Calculated properties

compound; symmetry; case; method; bulk modulus [GPa]; measured
In2 Sn1; Fm-3m; -; PBEsol; 40; -
alpha-zirconium monosilicide; Pnma; -; PET-OMAD-S (machine-learned potential); 133; -
wurtzite ZnTe; P63mc; -; PET-OMAD-S (machine-learned potential); 48; ZnTe (F-43m): bulk modulus = 50.9 GPa
Mg1 Te3 Zn2; I-4m2; -; PET-OMAD-S (machine-learned potential); 43; -
B1 lead(II) telluride; -; -; PET-OMAD-S (machine-learned potential); 40; bulk modulus = 41.3 GPa (cubic, from single-crystal elastic constants)
Zr3Al; Pm-3m; -; PBEsol; 106; -
ZrSiS; P4/nmm; -; PET-OMAD-S (machine-learned potential); 131; bulk modulus = 141 GPa (tetragonal PbFCl-type, high-pressure synchrotron XRD)
Cd1 Ge1 Sc1; P6₃mc; -; PBEsol; 82; -
half-Heusler TiNiSb; -; -; PBEsol; 140; -
Ag2 Au1 In1; P-3m1; -; PET-MAD-S 1.6 (machine-learned potential); 83; -
N4 Sc1 Ti3; Pm-3m; -; PBEsol; 276; -
W; Im-3m; -; PBE; 305; bulk modulus = 311 GPa (bcc)
As1 Fe2 Nb2 Sb1; P-4m2; -; PBEsol; 194; -
3R-copper gallium oxide; -; at 20 gigapascals; PET-OMAD-S (machine-learned potential); 250; CuGaO2 (delafossite, R-3m) at ambient pressure: bulk modulus = 202 GPa (powder)
NbRuRhAl; P4mm; -; PBEsol; 229; -
Al1 Co1 Rh1 Ta1; P4mm; -; PBEsol; 226; -
In1 N2 Sc1; R3m; +1.6% (0001) biaxial strain; PBEsol; 129; -
Ag1 Pt1; P4/mmm; -; PBEsol; 192; -
zircon-type ZrSiO₄; -; -; PBEsol; 221; bulk modulus = 224.5 GPa (single crystal, isothermal)
Li1 Na7 S4; P-43m; -; PBEsol; 31; -
N4 Nb1 Ta1 Zr2; P-6m2; -; PBEsol; 304; -
calcite-type ScBO3; R-3c; -; PBEsol; 172; bulk modulus = 166 GPa (synchrotron powder XRD in a diamond anvil cell at room temperature)
CsO3Cl; R3m; -; PBEsol; 16; -
T2-MgAl₂C₂; -; uniaxial [11-20] strain of +2%; PBEsol; 132; -